Simulation summary

When LaTiSbO6 (P312) is calculated with HSE, the calculated band gap is 4.76 eV. We ran HSE on CaBeO2 (P3_121, no. 152) and found that its calculated band gap is 6.88 eV. When Zn3BeO4 (I-42m, no. 121) is calculated with G0W0 with spin-orbit coupling, the calculated band gap is 3.98 eV. When CaGe4O9 (C2) is calculated with DD-r2SCANH with spin-orbit coupling, the calculated band gap is 6.86 eV. We ran HSE on BaIn2Te4 (Cccm) and found that its calculated band gap is 1.75 eV. We ran TASK on Cd2OTe (I-42d, no. 122) and found that its calculated band gap is 0.81 eV. We ran HSE on Mg3CdSe4 (Pmn2_1, no. 31) and found that its calculated band gap is 3.14 eV. We ran HSE on ZnInAlTe4 (I-4, no. 82) and found that its calculated band gap is 1.97 eV. We ran HSE on Mg2Zn3TeS4 (I-4m2, no. 119) and found that its calculated band gap is 1.89 eV. When Ca2Cu3 (Cmcm, no. 63) is calculated with r²SCAN, the calculated band gap is 0.00 eV. We ran an optimally tuned hybrid with spin-orbit coupling on CuGaSnSe4 (I-4, no. 82) and found that its calculated band gap is 1.54 eV. Measurements on CuGaSnSe4 (tetragonal) find a band gap of 1.42 eV. When Sc2(SO4)2(SeO4) (Pc, no. 7) is calculated with HSE, the calculated band gap is 6.20 eV. We ran r²SCAN on CaTe (calcium telluride) (F-43m, no. 216) and found that its calculated band gap is 3.38 eV. Experiment gives CaTe (Fm-3m) an optical gap of 4.1 eV. We ran HSE on Tl2Cu2SnS4 (Ibam) and found that its calculated band gap is 0.99 eV. Measurements on Tl2Cu2SnS4 (Ibam) find a band gap of 1.4 eV (powder). When calcite-type AlBO3 (R-3c) is calculated with DD-r2SCANH, the calculated band gap is 10.12 eV. We ran r2SCAN+rVV10 on Na7Cd2 (P-3m1, no. 164) and found that its calculated band gap is 0.00 eV. We ran r²SCAN on BeHgGe2P4 (I-4, no. 82) and found that its calculated band gap is 1.14 eV. When KCu2Se2 (I4/mmm) is calculated with r2SCAN+rVV10, the calculated band gap is 0.00 eV. We ran r2SCAN+U on Cu2CoSiO5 (C2/m, no. 12) and found that its calculated band gap is 0.51 eV. We ran HSE06+D3 on CaBi2Se4 (R-3m, no. 166) and found that its calculated band gap is 1.14 eV. When LaAu3Si2 (Cmcm, no. 63) is calculated with r²SCAN, the calculated band gap is 0.00 eV. When Hg2ZnS3 (Imm2, no. 44) is calculated with HSE, the calculated band gap is 1.14 eV. When SrGa2Sb2 (P2/m, no. 10) is calculated with HSE, the calculated band gap is 0.58 eV. We ran r2SCAN+rVV10 on Cs2CuNbTe4 (Fddd, no. 70) and found that its calculated band gap is 1.35 eV. We ran HSE on Sn3GeTe4 (R3m) and found that its calculated band gap is 0.33 eV. We ran r²SCAN on Mo5As4 (I4/m, no. 87) and found that its calculated band gap is 0.00 eV. When ThSe2 (thorium diselenide) (Pnma, no. 62) is calculated with HSE, the calculated band gap is 1.23 eV. We ran HSE06 with spin-orbit coupling on HgZn3Te4 (P-43m, no. 215) and found that its calculated band gap is 1.29 eV. When Mg3WN4 (Pmn2_1, no. 31) is calculated with an optimally tuned hybrid with spin-orbit coupling, the calculated band gap is 5.25 eV. When Ge2Te3 (C2/m, no. 12) is calculated with HSE, the calculated band gap is 1.50 eV. When wurtz-stannite Li2CdSnS4 is calculated with HSE06+D3, the calculated band gap is 3.20 eV. Experiment gives it an optical gap of 3.26 eV (diffuse-reflectance spectroscopy). We ran HSE on Sr2Bi2Se5 (P-3m1, no. 164) and found that its calculated band gap is 1.14 eV.